According to PBE+D3(BJ), AgNSe3 (space group R3c, rhombohedral) (remark: doubtful: it includes the strain energy of another functional's geometry) has an E_f of 0.5 eV/atom.

According to LDA, NiSiF6 (nickel fluorosilicate) (space group P4/mmm, tetragonal) has an E_f of -2.5 eV/atom.

According to PBEsol, Sr2FeNbO6 (strontium iron niobate) (space group P4/mmm, tetragonal) has an E_f of -2.6 eV/atom.

According to PBE+D3(BJ), Sn3Ge8C (space group Pm) (remark: doubtful: it includes the strain energy of another functional's geometry) has an E_f of 0.2 eV/atom.

According to PET-OMat-S (machine-learned potential), Nb4TaZrN6 (space group C2/m, monoclinic) has an E_f of -1.1 eV/atom.

According to MACE-MPA-0 (machine-learned potential), Sn2PbBaO6 (space group Pmm2, orthorhombic) has an E_f of -1.9 eV/atom.

According to MACE-MPA-0 (machine-learned potential), TiCuPbO4 (space group I4mm, tetragonal) (remark: doubtful: it includes the strain energy of another functional's geometry) has an E_f of -1.6 eV/atom.

At the PET-OMat-S (machine-learned potential) level, Pd4In (space group P-6m2) shows an E_f of -0.1 eV/atom.

According to LDA, ZrTaC2 (space group P4/mmm) (remark: doubtful: it includes the strain energy of another functional's geometry) has an E_f of -0.8 eV/atom.

At the PBE level, alpha-cesium lead bromide shows an E_f of -1.4 eV/atom.

According to r2SCAN, NiMn2O3 (space group P-3m1, trigonal) has an E_f of -1.6 eV/atom.

At the WC level, CuInO (space group Cmme, orthorhombic) (remark: doubtful: it includes the strain energy of another functional's geometry) shows an E_f of -0.4 eV/atom.

At the SevenNet-0 (machine-learned potential) level, CdMg5O6 (space group Cm, monoclinic) shows an E_f of -2.4 eV/atom.

According to MACE-MPA-0 (machine-learned potential), ordered Ge0.5Sn0.5O2 (space group P-421m, tetragonal) has an E_f of -1.8 eV/atom.

According to PBE+D2, Mn4N (tetramanganese nitride) (space group Pm-3m, cubic) (remark: doubtful) has an E_f of -0.2 eV/atom. Experiment gives it a formation enthalpy of -30.5 kcal/mol (ε, 298 K).

At the LDA level, ordered Ta0.8Nb0.2C (space group I4/mmm, tetragonal) (remark: doubtful: it includes the strain energy of another functional's geometry) shows an E_f of -0.7 eV/atom.

At the LAK level, ordered Si0.75Ge0.25O2 (space group P2, monoclinic) shows an E_f of -2.5 eV/atom.

At the LDA level, ordered Mg0.5Zn0.5Se (space group P3m1, trigonal) (remark: doubtful: it includes the strain energy of another functional's geometry) shows an E_f of -0.9 eV/atom.

At the optB88-vdW level, 3R-MoSSe (space group R3m, rhombohedral) shows an E_f of -0.9 eV/atom.

At the PBE+D3(BJ) level, In3GaAs2Sb2 (space group R3m) (remark: doubtful: it includes the strain energy of another functional's geometry) shows an E_f of -0.1 eV/atom.

According to PBEsol, MgTiO3 (magnesium titanate) (space group R-3c, rhombohedral) has an E_f of -2.9 eV/atom. When MgTiO3 (R-3) is measured, the formation enthalpy is -1570 kJ/mol (298 K, Kubaschewski's thermochemical tables).

At the PBE level, SnSi4C (space group Cm) shows an E_f of 0.4 eV/atom.

At the PBEsol level, CdHgSTe (space group Pmm2) shows an E_f of -0.3 eV/atom.

At the optB88-vdW level, SrGeN2 (space group P4/nmm, tetragonal) shows an E_f of -0.5 eV/atom.